| formula | symmetry | system | method | remark | result | expt. |
|---|---|---|---|---|---|---|
| K3Na3(NO2)Br5 | #1 | - | HSE06 | - | calculated band gap 4.63 eV | - |
| Sr2Mg17 | R-3m | wavelength: 350, thickness: 10 | PBEsol | - | least plasma energy over polarisations 3.88 eV; ratio of the second-greatest to the greatest of the three principal plasma energies 0.92; reflectance at 350 nm 83 %; plasmonic quality −ε1/ε2 at 350 nm 3.33; lightness L* 94; redness a* 0.00 | - |
| niobium monoselenide (NbSe) | #187 | - | r²SCAN | - | calculated band gap 0.00 eV | - |
| SrNiIn4 | #63 | - | r²SCAN | - | calculated band gap 0.00 eV | - |
| niobia (Nb2O5) | #38 | - | r²SCAN | - | calculated band gap 3.11 eV | Nb2O5 (phase not stated): band gap 3.4 eV (n-type) |
| Sn5Sb4Te3 | #156 | wavelength: 633, thickness: 10 | r²SCAN, for the best-conducting or the mean polarisation | above a zero of ε1 at 0.71 eV that is too damped to count | energy of the lowest plasmon for the best-conducting or the mean polarisation 15.76 eV | - |
| ScZrP2 | #123 | - | r²SCAN | - | resistivity at 300 K of a square wire 8 nm wide in r2SCAN 23.5 μΩ cm | - |
| Ca7Mg5Te4O24 | R3 | - | HSE06 | - | calculated band gap 4.67 eV | - |
| β-gallium(II) selenide | #194 | carriers: electrons | full matrix elements in PBEsol, on HSE06's bands | - | electron mobility from full matrix elements 470 cm²/(V s) | - |
| Cs4CaF6 | #167 | - | r²SCAN | - | formation energy -3.24 eV per atom | - |
| CaCu4In | #216 | - | r²SCAN | - | plasma energy in r2SCAN 5.14 eV; resistivity at 300 K of a square wire 8 nm wide in r2SCAN 27.9 μΩ cm; phonon-limited resistivity at 77 K by Ziman's formula in r2SCAN 2.49 μΩ cm; rise of the phonon-limited resistivity with temperature at 300 K in r2SCAN 0.36 % per K; Drude lifetime of the electrons at 300 K in r2SCAN 12.7 fs; ratio of the highest to the lowest resistivity by direction in r2SCAN 1 | - |
| NaZr2CO2 | #164 | - | r²SCAN | - | volume 12.6 Å³ per atom | - |
| double perovskite strontium aluminum tantalate | #225 | - | r²SCAN | - | volume 11.8 Å³ per atom | - |
| indium(III) chloride (InCl3) | #194 | - | rev-vdW-DF2 | - | volume 30.1 Å³ per atom | - |
| LiSnF3 | #160 | - | r²SCAN | - | density 4.53 g/cm³; energy above competing phases 14 meV/atom; cohesive energy 4.19 eV/atom | - |
| RbMnAs | P4/nmm | - | r²SCAN+rVV10 | - | volume 26.1 Å³ per atom | volume 26.02 Å³/atom (diffraction) |
| BiInTeSe2 | #160 | - | HSE06 with spin-orbit coupling | - | overall share of the conduction edge's spins on one axis in HSE06 50 %; valley splitting of the valence edge in HSE06 0.000 meV; excess of the least direct gap over the band gap with spin-orbit coupling in HSE06 0.03 eV | - |
| La2SeF4 | #166 | - | r²SCAN | - | density 6.10 g/cm³; cohesive energy 6.01 eV/atom | - |
| NaLi5Sb2 | R3m | - | r²SCAN | - | volume 19.4 Å³ per atom | - |
| Sc2TiIrPt2 | #99 | wavelength: 633, thickness: 10 | PBEsol, from the optical spectrum | - | plasma energy of the free electrons 4.42 eV | - |
| LaPdSi | #198 | - | PBEsol | - | magnetic moment 0.00 μB per atom | - |
| LuCuZnAl | #216 | - | PBEsol | - | phonon-limited resistivity at 300 K 9.9 μΩ cm | - |
| LiBaBiTe | #44 | - | r²SCAN+rVV10 | - | density 6.28 g/cm³; cohesive energy 3.52 eV/atom; states at Fermi level 0.049 per eV per atom | - |
| YRhB4 | Cmmm | - | PBEsol, harmonic | - | lowest optical phonon at Γ (negative if imaginary) by PBEsol 152 cm⁻¹; highest phonon at Γ without the LO shift by PBEsol 895 cm⁻¹; lowest phonon among the waves that double the cell (negative if imaginary) by PBEsol 105 cm⁻¹; most imaginary phonon (negative, or 0 if there is none) by PBEsol 0 cm⁻¹; top of the phonon spectrum by PBEsol 905 cm⁻¹; mean phonon frequency by PBEsol 454 cm⁻¹ | - |